{"compound": "HfZrN2", "space_group": "P4/mmm", "method": "r2SCAN meta-GGA", "θD^el [K]": 573.6}
{"compound": "TaNbAsP", "space_group": "Imm2", "system": "+1.6% biaxial strain in the (001) plane", "method": "DFT (PBE)", "a [Å]": 3.444, "unit cell dimension b [Å]": 3.471, "unit cell dimension c [Å]": 11.44, "volumetric mass density [g/cm^3]": 9.221, "mean nearest-neighbour distance [Å]": 2.579, "distance from tantalum to the closest atom in its first coordination shell [Å]": 2.543}
{"compound": "IrPtGeSi", "space_group": "Pm", "system": "+3.6% biaxial strain in the (001) plane", "method": "DFT (PBE)", "a [Å]": 5.726, "unit cell dimension b [Å]": 3.765, "unit cell dimension c [Å]": 6.007, "volumetric mass density [g/cm^3]": 12.51, "mean nearest-neighbour distance [Å]": 2.456, "distance from silicon to the closest atom in its first coordination shell [Å]": 2.410}
{"compound": "ordered PbS0.375Se0.625", "space_group": "#6", "system": "-0.8% biaxial strain in the (001) plane", "method": "rev-vdW-DF2", "E(ε) − E(0) [meV per atom]": 1.750, "mean biaxial stress (tension positive) [GPa]": -1.209}
{"compound": "GaScAl2O6", "space_group": "#146", "system": "+2% biaxial strain in the (0001) plane", "method": "DFT (PBEsol)", "a [Å]": 5.078, "unit cell dimension c [Å]": 13.06, "volumetric mass density [g/cm^3]": 4.519, "mean nearest-neighbour distance [Å]": 1.922, "distance from aluminum to the closest atom in its first coordination shell [Å]": 1.886, "longest center-to-vertex distance in the Al coordination polyhedron [Å]": 2.004}
{"compound": "InAlP2", "space_group": "R3m", "system": "-1% biaxial strain in the (0001) plane", "method": "r2SCAN meta-GGA", "hole effective mass (harmonic mean over directions) [m_e]": 0.340}
{"compound": "HgTe", "space_group": "F-43m", "system": "+1.6% uniaxial strain along [110]", "method": "DFT-LDA", "calculated bandgap [eV]": 0.00, "expt.": "unstrained HgTe (F-43m): band gap = 0.0 eV (300 K)"}
{"compound": "Ag3CuS2", "space_group": "#72", "method": "DFT-LDA", "hole effective mass (harmonic mean over directions) [m_e]": 0.981}
{"compound": "TiSiC2", "space_group": "#160", "system": "+1% uniaxial strain along [0001]", "method": "PET-OMat-S (machine-learned potential)", "lowest zone-centre optic mode frequency (negative when imaginary) [cm^-1]": 155.4}
{"compound": "TiO2", "space_group": "#152", "system": "-0.5% uniaxial strain along [11-20]", "method": "PBE+U", "remark": "doubtful", "hole effective mass (harmonic mean over directions) [m_e]": 1.727, "expt.": "unstrained TiO2 (anatase, I41/amd): hole mass = 0.8 m_e"}
{"compound": "Cs2LiScCl6", "space_group": "R-3m", "method": "DFT-LDA", "average volume per atom [Å^3/atom]": 24.9, "expt.": "volume = 27.66 Å³/atom (diffraction)"}
{"compound": "Tl2ClBr", "space_group": "P4/mmm", "method": "DFT-LDA", "lowest zone-centre optic mode frequency (negative when imaginary) [cm^-1]": 22.38}